Q: What does WC give for Zn2STe (space group P3m1)?
A: The bulk modulus B_0 is 63 GPa.

Task: estimate the PBE result for Cr3Si-type Nb3Si.
Answer: bulk modulus B_0 181 GPa

Q: What does PBEsol give for orthorhombic InAl2P2As (space group Imm2)?
A: The bulk modulus B_0 is 76 GPa.

Q: What does rigid-ion Morse (force field) give for orthorhombic BaSrZrO4 (space group Cmcm)?
A: The bulk modulus B_0 is 115 GPa.

Q: What does PET-OMat-S (machine-learned potential) give for TaNbP2 (space group Cm)?
A: The bulk modulus B_0 is 197 GPa.

Task: estimate the r2SCAN result for cubic Zn3CdO4 (space group Pm-3m).
Answer: bulk modulus B_0 178 GPa

Task: estimate the PET-MAD-S 1.6 (machine-learned potential) result for Li2TaNbO6 (space group R3).
Answer: bulk modulus B_0 117 GPa

Task: estimate the GFN1-xTB (tight binding) result for orthorhombic InGaAl4P6 (space group C222).
Answer: bulk modulus B_0 71 GPa

Q: What does PBEsol give for MoWSi4 (space group Cmmm)?
A: The bulk modulus B_0 is 226 GPa.

As measured, FeCoNi (alloy, Fm-3m) has a bulk modulus of 177 GPa (from single-crystal sound velocities).
Task: estimate the PET-OMat-S (machine-learned potential) result for trigonal FeCoNi (space group P3m1).
Answer: bulk modulus B_0 168 GPa

Q: What does PBE give for orthorhombic Hf2SnGeO8 (space group Immm)?
A: The bulk modulus B_0 is 196 GPa.

Q: What does PBEsol give for Mg2SnSiO6 (space group R3)?
A: The bulk modulus B_0 is 168 GPa.

In experiments on SiC (F-43m), the bulk modulus is 227 GPa (3C, Raman).
Q: What does revPBE give for 3C-SiC (space group F-43m)?
A: The bulk modulus B_0 is 212 GPa.

Q: What does r2SCAN+D3(BJ) give for cubic Al4SbAs3 (space group P-43m)?
A: The bulk modulus B_0 is 72 GPa.

Q: What does MACE-MPA-0 (machine-learned potential) give for Ta3SiGe5 (space group C2)?
A: The bulk modulus B_0 is 194 GPa.

Task: estimate the PET-OMAD-S (machine-learned potential) result for ZrTaAlC (space group P-3m1).
Answer: bulk modulus B_0 144 GPa